monoclinic PbYCl5 (C2/c) / r2SCAN+rVV10 / theoretical minimum direct band gap: 4.38 eV
tetragonal MgZrF6 (P42/m) / hybrid DFT (HSE06) / theoretical minimum direct band gap: 8.60 eV
trigonal Nb3SeBr7 (P3m1) / hybrid DFT (HSE06) / theoretical minimum direct band gap: 1.55 eV
BaTiN2 (I-42d) / HSEsol / theoretical minimum direct band gap: 2.74 eV / crystallographic density Dx: 5.38 g/cm³ / formation energy with respect to competing phases: 76 meV atom⁻¹
K2HgBr4 (P21/m) / r2SCAN+rVV10 / theoretical minimum direct band gap: 2.67 eV
orthorhombic KVO2 (Pbca) / r2SCAN+U / theoretical minimum direct band gap: 0.83 eV
monoclinic Bi2MnGaO6 (C2/c) / r2SCAN+U+rVV10 / theoretical minimum direct band gap: 1.22 eV
tetragonal ordered CaTe0.5Se0.5 (P4/nmm) / hybrid DFT (HSE06) / theoretical minimum direct band gap: 2.41 eV
8H-SiC / hybrid DFT (HSE06) / theoretical minimum direct band gap: 4.44 eV; vs lab value: SiC (3C, F-43m): smallest direct gap 6.0 eV (298 K)
BaCrPa2N5 (Immm) / DFT (r2SCAN) / theoretical minimum direct band gap: 0.85 eV
trigonal Ba2ZrSnO6 (P-3m1) / HSEsol / theoretical minimum direct band gap: 5.83 eV / theoretical SOC-corrected band gap: 5.83 eV / crystallographic density Dx: 6.62 g/cm³ / formation energy with respect to competing phases: 64 meV atom⁻¹; vs lab value: BaZr0.5Sn0.5O3 (alloy, Pm-3m): band gap 4.2 eV (UV-vis diffuse reflectance at room temperature)
cubic Ba2BiScO6 (Fm-3m) / hybrid DFT (HSE06) / theoretical minimum direct band gap: 3.59 eV / theoretical SOC-corrected band gap: 3.59 eV